{"formula": "GaAl2P2As", "sg": "#107", "case": "biaxially strained by +1% in the (110) plane", "xc": "PET-OMAD-S (machine-learned potential)", "energy relative to the unstrained cell [meV/atom]": 2.171, "mean in-plane stress, positive in tension [GPa]": 2.015}
{"formula": "C8H2F4Se4", "sg": "C2/m", "case": "at 4.5 GPa", "xc": "DFT (LDA)", "mean electron effective mass [electron masses]": 1.70}
{"formula": "BiAuLi2", "sg": "#63", "xc": "PET-OMat-S (machine-learned potential)", "volume [Å³ per atom]": 22, "experiment": "BiAuLi2 (F-43m): volume 18.38 Å³/atom (diffraction)"}
{"formula": "Y3Sc2AlN6", "sg": "Pmm2", "xc": "MACE-MPA-0 (machine-learned potential)", "remark": "without LO-TO splitting", "highest zone-center phonon frequency [cm⁻¹]": 619}
{"formula": "AlIn2BP4", "sg": "#38", "xc": "TPSS", "formation energy [eV per atom]": -0.1}
{"formula": "YFeSi", "sg": "Pnma", "xc": "MS2", "remark": "doubtful: it includes the strain energy of another functional's geometry", "formation energy [eV per atom]": -0.4}
{"formula": "Eu2STe", "sg": "#123", "xc": "DFT (PBEsol)", "density [g/cm³]": 6.813, "mean distance to the nearest neighbour [Å]": 3.043, "lattice constant a [Å]": 4.304, "lattice constant c [Å]": 6.099, "mean distance from the Eu site to its 6 nearest neighbours [Å]": 3.045}
{"formula": "Fe2Sb3", "sg": "#167", "case": "biaxially strained by -1.5% in the (0001) plane", "xc": "rVV10", "remark": "doubtful", "volume [Å³ per atom]": 20}
{"formula": "Fe3Al2Ge", "sg": "P-3m1", "xc": "DFT (PBEsol)", "density [g/cm³]": 7.143, "mean distance to the nearest neighbour [Å]": 2.436, "lattice constant a [Å]": 4.009, "lattice constant c [Å]": 4.913, "mean distance from the Ge site to its 8 nearest neighbours [Å]": 2.442}
{"formula": "Ba4AsTe2I", "sg": "#139", "xc": "DFT (PBEsol)", "lowest optical phonon at the zone centre (negative if imaginary) [cm⁻¹]": 38.43}
{"formula": "GeSSe", "sg": "#46", "xc": "r2SCAN+D3(BJ)", "mean electron effective mass [electron masses]": 0.58}
{"formula": "Mg2BaSi2O7", "sg": "#15", "case": "biaxially strained by +1.5% in the (001) plane", "xc": "DSH", "calculated smallest direct gap [eV]": 8.731}
{"formula": "InAgSe2", "sg": "#84", "xc": "DFT (PBEsol)", "remark": "doubtful: it relaxed to a cell whose proportions differ from the given one's by over 8%", "mean electron effective mass [electron masses]": 0.40}
{"formula": "ZrHf5C4N2", "sg": "#12", "xc": "BEEF-vdW", "formation energy [eV per atom]": -1.3}
{"formula": "BiAgCs2Cl6 double perovskite", "sg": "#225", "case": "(001) biaxial strain, ε_∥ = -2.25%, ε_⊥ = 0", "xc": "DFT (PBEsol)", "mean electron effective mass [electron masses]": 0.37}
{"formula": "FeScC2", "sg": "#38", "case": "biaxially strained by +1.6% in the (001) plane", "xc": "hybrid DFT (HSE06)", "density of states within about 0.2 eV of the Fermi level [states/eV per atom]": 0.263, "spin polarisation near the Fermi level [%]": -44.31, "largest spin moment on one atom [μB]": 2.135}